Simulation summary

With PET-OMAD-S (machine-learned potential), we obtain for ordered CdTe0.25S0.75 in P-43m, cubic a transverse speed of sound in a polycrystal of 1.746 km/s and an elastic Debye temperature of 195.4 K.
With PET-OMAD-S (machine-learned potential), we obtain for YLuV2O8 in I-4m2, tetragonal a bulk modulus of 124 GPa.
With rev-vdW-DF2, we obtain for AlCu in P63/mmc, hexagonal a density of states within about 0.2 eV of the Fermi level of 0.273 states/eV per atom and a mean Fermi velocity of 7.725 10⁵ m/s.
Calculations on InAl2NAs2 in I-4m2 with DFT-LDA yield a volume of 18.5 Å³ per atom.
With DFT (PBE), we obtain for hcp Hf in P63/mmc, hexagonal a density of states within about 0.2 eV of the Fermi level of 0.788 states/eV per atom and a mean Fermi velocity of 4.007 10⁵ m/s.
With DFT-LDA, we obtain for Li3In2 in R-3m (+3% shear strain between [1-100] and [0001]) a density of states within about 0.2 eV of the Fermi level of 0.210 states/eV per atom.
With DFT (PBEsol), we obtain for RuPtAgAl in F-43m a density of states within about 0.2 eV of the Fermi level of 0.925 states/eV per atom, a mean Fermi velocity of 3.341 10⁵ m/s, a shear modulus (Hill average) of 55.79 GPa, a Young's modulus (Hill average) of 153.6 GPa, an elastic constant C11 of 240.3 GPa and an elastic constant C12 of 189.6 GPa.
Calculations on TiWCN in P4/mmm, tetragonal with DFT (PBEsol) yield an energy of formation of -0.69 eV per atom.
Calculations on body-centered cubic Li (-1.5% (111) biaxial strain) with PET-OMat-S (machine-learned potential) yield a volume of 19.7 Å³ per atom. Experimentally, unstrained Li (Im-3m) has a volume of 21.63 Å³/atom (293 K, diffraction).
Calculations on sphalerite (ZnS) (under an applied pressure of 4.5 GPa) with WC yield a theoretical smallest direct gap of 2.287 eV. When ZnS (zincblende, F-43m) at ambient pressure is measured, the band gap is 3.66 eV (300 K).
Calculations on RuO2 in P42/mnm, tetragonal ([001] axis strained uniaxially by -1%) with DFT (PBEsol) yield a density of states within about 0.2 eV of the Fermi level of 0.586 states/eV per atom, a Drude plasma energy (mean over directions) of 3.682 eV, a Drude plasma energy (in the basal plane) of 3.673 eV, a Drude plasma energy (along c) of 3.699 eV, a resistivity times mean free path, ρλ (mean over directions) of 11.41 10⁻¹⁶ Ω m² and a resistivity times mean free path, ρλ (in the basal plane) of 11.71 10⁻¹⁶ Ω m². When unstrained RuO2 (P42/mnm) is measured, the plasma energy is 5.22 eV (Drude term of Drude-Lorentz fit, bulk) and the plasma energy is 3.16 eV (in the basal plane, reflectivity).
Calculations on rock-salt PbTe with DFT (PBEsol) yield a bulk modulus of 45 GPa. Experimentally, PbTe (Fm-3m) has a bulk modulus of 41.1 GPa (NaCl type, single crystal, 298 K, ultrasonic).
Calculations on antifluorite Rb2S in Fm-3m, cubic with PBE0@PBE yield a theoretical band gap of 3.73 eV.
Calculations on Ti in P6/mmm, hexagonal with optB88-vdW yield a theoretical band gap of 0.00 eV. When Ti (hexagonal) is measured, the band gap is 0 eV (a metal, no gap).
Calculations on MgCN2 in R-3m, rhombohedral with DFT (PBEsol) yield a mean electron mass of 0.95 electron masses.
Calculations on TiNb2CN2 in I4/mmm, tetragonal with DFT (PBEsol) yield an elastic constant C33 of 519.5 GPa, an elastic constant C44 of 125.4 GPa, a Drude plasma energy (mean over directions) of 7.494 eV, a Drude plasma energy (in the basal plane) of 8.888 eV, a Drude plasma energy (along c) of 3.239 eV and a resistivity times mean free path, ρλ (mean over directions) of 7.216 10⁻¹⁶ Ω m².
With DFT (PBE), we obtain for HfNiGe in F-43m, cubic (-2.4% (001) biaxial strain) a mean electron mass of 0.67 electron masses.
Calculations on Ta2RuAl in I4/mmm, tetragonal with PET-OMAD-S (machine-learned potential) (remark: doubtful: it relaxed to a cell whose proportions differ from the given one's by over 8%) yield an elastic constant C11 of 208.5 GPa, an elastic constant C12 of 244.8 GPa, an elastic constant C13 of 178.1 GPa, an elastic constant C33 of 268.5 GPa and an elastic constant C44 of 64.38 GPa.
Calculations on ordered Sc0.5In0.5N in P4/mmm, tetragonal with DFT (PBEsol) (remark: without LO-TO splitting) yield a top optical phonon of 507 cm⁻¹.
With DFT (PBEsol), we obtain for Na2PtH4 in I4/mmm (+1% biaxial strain in the (001) plane) a theoretical smallest direct gap of 2.135 eV.
Calculations on TaNb2 in Fd-3m, cubic (with the lattice vectors of TaV2) with DFT (PBEsol) yield a density of states within about 0.2 eV of the Fermi level of 0.534 states/eV per atom, a Drude plasma energy (mean over directions) of 5.321 eV and a resistivity times mean free path, ρλ (mean over directions) of 11.14 10⁻¹⁶ Ω m².
Calculations on alpha-GeTe (-1.6% (0001) biaxial strain) with SCAN yield a theoretical smallest direct gap of 0.420 eV.
Calculations on ordered Ga0.5Al0.5N in P4/mmm, tetragonal with PET-OMAD-S (machine-learned potential) yield an energy of formation of -0.76 eV per atom.
With hybrid DFT (HSE06), we obtain for AlBAs2 in R3m, rhombohedral a theoretical band gap of 1.10 eV.
Calculations on YPt2Sn in Fm-3m, cubic with DFT (PBEsol) yield an energy of formation of -0.90 eV per atom.
Calculations on RhIrAgCu in P3m1, trigonal with PET-MAD-S 1.6 (machine-learned potential) yield a lowest optical phonon at the zone centre (negative if imaginary) of 60.21 cm⁻¹.
Calculations on ordered Si0.5Ge0.5O2 in Cmmm, orthorhombic with PBEsol on HSE06 bands + SOC yield an electron mobility at 300 K (mean over directions) of 325.9 cm²/(V s).
Calculations on MoVC in P3m1, trigonal (with the lattice vectors of TaVC) with PET-OMat-S (machine-learned potential) yield an elastic constant C44 of 63.19 GPa, a Poisson's ratio (Hill average) of 0.265, a longitudinal speed of sound in a polycrystal of 6.516 km/s, a transverse speed of sound in a polycrystal of 3.686 km/s and an elastic Debye temperature of 526.3 K.
With DFT (PBEsol), we obtain for CsAu in Pm-3m (-2.4% uniaxial strain along [001]) (remark: doubtful) a mean electron mass of 0.22 electron masses.
With MS2, we obtain for rock-salt MgS (+1% (001) biaxial strain) a hole mass (harmonic mean over directions) of 0.533 m_e, an energy relative to the unstrained cell of 1.620 meV/atom and a mean in-plane stress, positive in tension of 1.645 GPa.
Calculations on c-BN (under an applied pressure of 6 GPa) with DFT (PBEsol) yield a mean electron mass of 0.38 electron masses.
With MACE-MPA-0 (machine-learned potential), we obtain for Ti2AlB in P63/mmc a shear modulus (Hill average) of 51.71 GPa, a Young's modulus (Hill average) of 134.5 GPa, an elastic constant C11 of 158.1 GPa, an elastic constant C12 of 95.48 GPa, an elastic constant C13 of 75.69 GPa and an elastic constant C33 of 201.0 GPa.